Simulation summary

When YScAg4 (space group P4/mmm, no. 123) is calculated with r2SCAN+rVV10, the density of electronic states g(E) within roughly 0.2 eV on either side of the Fermi level is 0.403 states/eV per atom. We ran vdW-DF2 on BaCa (space group R-3m) and found that its density of electronic states g(E) within roughly 0.4 eV on either side of the Fermi level is 1.559 states/eV per atom. We ran r2SCAN meta-GGA on the (010) surface of Li2TlCl3 (space group Immm) (12.8 Å film) and found that its computed direct gap E_g,dir is 4.056 eV. When the Pb3CdSnTe5(0 1 0) surface (space group Cm, no. 8) (slab thickness = 6.7 Å) is calculated with HISS (remark: doubtful: it includes the strain energy of another functional's geometry), the surface formation energy is 0.4 J/m2. When the Ba5Mg(1 1 0) surface (space group P4/mmm, no. 123) (slab thickness = 12.3 Å) is calculated with r2SCAN+D3(BJ), the work function is 2.3 eV. When an ultrathin sheet of ordered GeS0.5Se0.5 (space group Pmc21, no. 26) (thickness of 3 layers) is calculated with HSE06@PBE (remark: doubtful), the VBM depth below vacuum is 5.0 eV. Experiment gives GeS0.5Se0.5 (alloy, Pnma) an ionisation energy of 5.6 eV (XPS). We ran HSE06 hybrid DFT on neutral v(Rh) (next to 8 Rh and 4 Ru) in RuRh5Pd2 (space group I4/mmm, no. 139) (supercell size: 32 atoms, reference: pure elements) (remark: doubtful: it includes the strain energy of another functional's geometry) and found that its E_f is 2.5 eV. We ran DFT (PBEsol) on La(Sr) (14-fold site) in Sr3Mg2 (space group P4/mbm, no. 127) (sublattice concentration 1/24) and found that its density of electronic states g(E) within roughly 0.4 eV on either side of the Fermi level is 1.117 states/eV per atom. We ran r2SCAN meta-GGA on Hf5Nb4C6 (space group P1, no. 1) (remark: doubtful: it includes the strain energy of another functional's geometry) and found that its ΔE_f is -0.9 eV atom⁻¹. We ran HSE06 hybrid DFT on an ultrathin sheet of SnSSe and found that its VBM depth below vacuum is 6.9 eV. When Cu7IrAl8O16 (space group C2/m, no. 12) (pair arrangement: intermediate) is calculated with DFT (PBEsol) (remark: doubtful), the defect–defect interaction energy (negative if attractive) is -0.154 eV. When neutral v(Al) in YbAl2Si2 (space group P-3m1, no. 164) (supercell size: 30 atoms, reference: pure elements) is calculated with PET-OMat-S (machine-learned potential) (remark: doubtful: it relaxed to a cell whose proportions differ from the given one's by over 8%), the E_f is 0.9 eV.